Simulation summary

Task: estimate the PET-MAD-S 1.6 (machine-learned potential) result for Al1 Cu1 S4 Zn2 [I-42m].
Answer: shear modulus (VRH average) 32.73 GPa, Young's modulus E in the Hill approximation 85.93 GPa, single-crystal elastic constant C11 102.2 GPa, single-crystal elastic constant C12 62.52 GPa, single-crystal elastic constant C13 63.90 GPa and single-crystal elastic constant C33 102.9 GPa

Task: estimate the PBE result for Al2 As1 Sb1 [Cm] (Cm site ordering, fraction of unlike pairs = 61%).
Answer: E_form -0.30 eV per atom

Q: What does LDA give for spinel magnesium indate (at 5 gigapascals)?
A: The calculated band gap is 2.04 eV.

Task: estimate the PBEsol result for Mg1 Te2 Zn1 [P3m1] ((0001) biaxial strain, ε = +2.4%).
Answer: effective mass of electrons 0.12 m0

Q: What does PBE give for hexagonal WO3 [P6/mmm]?
A: The structural energy difference relative to the Pm-3m form is 2.54 meV/atom.

Task: estimate the PET-OMat-S (machine-learned potential) result for TiNb4CN4 [C2/m] (+1% uniaxial strain along [100]).
Answer: volume 10.9 A^3/atom

As measured, TiO2 (P42/mnm) has a shear modulus of 108.1 GPa (rutile, isotropic polycrystalline average), a Young's modulus of 283 GPa (rutile, ceramic), a C11 of 273 GPa (rutile, single crystal, 293 K), a C12 of 176 GPa (rutile, single crystal, 293 K), a C13 of 149 GPa (rutile, single crystal, 293 K) and a C33 of 484 GPa (single crystal, 300 K).
Task: estimate the PET-OMat-S (machine-learned potential) result for rutile (titania).
Answer: shear modulus (VRH average) 110.5 GPa, Young's modulus E in the Hill approximation 282.0 GPa, single-crystal elastic constant C11 262.3 GPa, single-crystal elastic constant C12 168.8 GPa, single-crystal elastic constant C13 151.1 GPa and single-crystal elastic constant C33 466.6 GPa

Q: What does PBE give for a sheet of Mo2 S1 Se3 (+4% uniaxial strain along the shortest lattice vector, other dimensions fixed)?
A: The calculated band gap is 1.21 eV.

Task: estimate the r2SCAN result for Mo1 O9 W2 [P-3m1] (uniaxial [0001] strain of +3%, laterally clamped).
Answer: stress along the uniaxial loading direction (positive for tension) 9.843 GPa

Task: estimate the r2SCAN result for F4 K1 Mn1 Tl1 [I4mm] (remark: doubtful: it includes the strain energy of another functional's geometry).
Answer: E_form -2.68 eV per atom

Q: What does optB88-vdW give for wurtzite SiGe?
A: The shear modulus (VRH average) is 55.28 GPa, the Young's modulus E in the Hill approximation is 131.7 GPa and the structural energy difference relative to the P3m1 form is 17.39 meV/atom.

Q: What does EAM (force field) give for Co5Pt3Ni2 [P4/mmm] (remark: without LO-TO splitting)?
A: The ω_max(Γ) is 299 cm⁻¹.

Task: estimate the PBEsol+U result for Be1 Cd3 S2 Se2 [P3m1].
Answer: reciprocal of the direction-averaged inverse hole effective mass 0.364 m0

Q: What does r2SCAN+rVV10 give for Al3 Ga1 O8 Zn2 [Cm] (remark: doubtful: it includes the strain energy of another functional's geometry)?
A: The E_form is -2.58 eV per atom.

Task: estimate the rVV10 result for Au5 H1 I4 [I4/mmm].
Answer: softest optical mode frequency at q = 0 (negative if unstable) -648.0 cm⁻¹

Q: What does PBEsol give for NaBaZrBiO6 [F-43m] (+1% biaxial strain in the (001) plane) (remark: doubtful)?
A: The effective mass of electrons is 0.33 m0.

Q: What does SevenNet-l3i5 (machine-learned potential) give for O6 Sc2 Zn3 [R3m]?
A: The shear modulus (VRH average) is 50.37 GPa, the Young's modulus E in the Hill approximation is 135.1 GPa, the single-crystal elastic constant C11 is 223.1 GPa, the single-crystal elastic constant C12 is 132.5 GPa, the single-crystal elastic constant C13 is 82.63 GPa and the single-crystal elastic constant C33 is 233.7 GPa.

Q: What does r2SCAN give for As5 Ga4 In2 Sb1 [P3m1] (-1% uniaxial deformation along [11-20])?
A: The strain energy is 0.788 meV/atom and the stress along the uniaxial loading direction (positive for tension) is -0.952 GPa.

Task: estimate the PBEsol result for a sheet of S3 Se1 W2 (isotropic in-plane strain of +4%) (remark: doubtful).
Answer: VBM depth below vacuum 5.62 eV

Q: What does PBEsol give for In1 K1 Sn1 [F-43m]?
A: The polycrystalline longitudinal elastic wave velocity vl is 3.127 km s⁻¹, the transverse sound velocity vt of the polycrystalline aggregate is 1.776 km s⁻¹ and the Debye temperature (elastic) is 184.4 K.

In the lab, Mg1 O2 Zn1 (alloy, P63mc) shows a band gap of 4.5 eV (film).
Q: What does GW (G0W0@PBE) give for Mg1 O2 Zn1 [P4/mmm] ((001) biaxial strain, ε = -3%)?
A: The calculated Eg^dir is 4.694 eV.

Task: estimate the PBE result for cubic BaZrO3 [Pm-3m] (-2.25% biaxial strain in the (001) plane).
Answer: strain energy 17.36 meV/atom and mean biaxial stress (tension positive) -8.300 GPa

Task: estimate the PBEsol result for sodium bismuth disulfide (NaBiS₂) [R-3m] (at 4.5 gigapascals).
Answer: single-crystal elastic constant C33 79.62 GPa and single-crystal elastic constant C44 41.74 GPa

Q: What does PBE give for Fe2CoPt [Immm]?
A: The volume is 12.8 A^3/atom.

Task: estimate the PBE+U result for Ba4 Co2 Cr2 O9 [Fmm2].
Answer: a-axis lattice constant 8.117 Å, lattice constant b 8.281 Å and lattice constant c 15.53 Å

Task: estimate the PBE result for manganic phosphate (MnPO₄) [Cmcm] ((001) biaxial strain, ε = -2%).
Answer: volume 10.9 A^3/atom

Task: estimate the PBE result for C4 Ge1 Si5 [Cm] (+2.25% shear, axes [100] and [010]).
Answer: calculated band gap 0.00 eV

Q: What does PET-OMat-S (machine-learned potential) give for Pd2V2GeSi3 [Pm] (remark: without LO-TO splitting)?
A: The ω_max(Γ) is 396 cm⁻¹.

Task: estimate the PET-OMat-S (machine-learned potential) result for GaAl2PAs2 [Cm].
Answer: softest optical mode frequency at q = 0 (negative if unstable) 85.14 cm⁻¹

Q: What does GFN1-xTB (tight binding) give for S1 Se6 Te1 Zr4 [P3m1] ((0001) biaxial strain, ε = +0.5%) (remark: doubtful: it relaxed to a cell whose proportions differ from the given one's by over 8%)?
A: The volume is 24.5 A^3/atom.

Task: estimate the PBE result for Ge4C [C2/m].
Answer: average distance from the C site to its 4 nearest neighbors 2.095 Å

Q: What does HSE06 give for Ag1 I1 O4 [I-42m] (+1% biaxial (001) strain at constant perpendicular cell length)?
A: The calculated Eg^dir is 2.381 eV.